Simulation summary

Compound; Symmetry; Case; Theory; Remark; Volume [Å³ per atom]; experiment
Nb4CN3; Pmm2, No. 25; -; PET-MAD-S 1.6 (machine-learned potential); -; 10.9; -
HfCrFe2; P4/mmm; -; PW91; -; 13.2; -
InAgCs2I6; Fm-3m, No. 225; -; DFT-r2SCAN; -; 42.2; -
4H-zinc(II) sulfide; -; (0001)-plane biaxial strain: -1.6%; PET-OMat-S+D3(BJ) (machine-learned potential); -; 19.0; unstrained ZnS (4-layer polytype, P63mc): volume = 19.81 Å³/atom (diffraction)
HfVO4; I-4m2; spins ferromagnetic; DFT-PBEsol; -; 12.2; -
ordered GaAs0.8Sb0.2; Cm, No. 8; ε_[010] = +4.5%, uniaxial; PET-OMat-S (machine-learned potential); -; 25.6; -
Ta2ZrHf3N6; C2, No. 5; ε_[001] = +1.2%, uniaxial; PET-OMAD-S (machine-learned potential); -; 11.1; -
ordered Sc0.6In0.4N; C2/m, No. 12; ε_[001] = -0.5%, uniaxial; MACE-MPA-0 (machine-learned potential); -; 12.0; -
ZrHfSe3Te; P3m1, No. 156; (0001)-plane biaxial strain: -1.5%; rev-vdW-DF2; -; 25.6; -
ordered Ge0.25Si0.75O2; P3, No. 143; ε_[0001] = -0.8%, uniaxial; rigid-ion Morse (force field); -; 17.6; -
TaZrC2; P-3m1, No. 164; -; DFT-PBE; -; 12.1; -
SnCdS2; R-3m; -; DFT-PBEsol; -; 21.8; -
Ti8CN3; P2/m, No. 10; under an applied pressure of 3 GPa; DFT-r2SCAN; -; 12.4; -
Ga2InAs3; Imm2, No. 44; -; PET-OMat-S (machine-learned potential); -; 25.7; -
B2 AuMn; Pm-3m; -; DFT-PBEsol; not the ground state; 15.9; -
Cs4F2ICl; P4/mnc, No. 128; -; SevenNet-l3i5 (machine-learned potential); -; 39.2; -
AlInPSb; Pmm2, No. 25; -; DFT-PBE; -; 27.8; -
SrEuSeTe; R3m, No. 160; ε_[0001] = -3%, uniaxial; MACE-MPA-0 (machine-learned potential); -; 32.7; -
AsAlO3; R3m, No. 160; under an applied pressure of 4.5 GPa; DFT-PBE; -; 11.2; -
InGa3Se3S; P3m1; -0.8% biaxial strain in the (0001) plane; PET-MAD-S 1.6+D3(BJ) (machine-learned potential); -; 24.4; -
Ge3Sn3N8; P-6; -; PET-OMAD-S (machine-learned potential); -; 14.1; -
Zn6AgAu; R-3m, No. 166; under an applied pressure of 7.5 GPa; DFT-PBE; -; 14.5; -
ordered CdSe0.5Te0.5; P3m1, No. 156; -; DFT-PBEsol; -; 31.2; -
ordered Ga0.5Al0.5N; Pmn21, No. 31; ε_[100] = +1.2%, uniaxial; PET-OMat-S (machine-learned potential); -; 11.3; -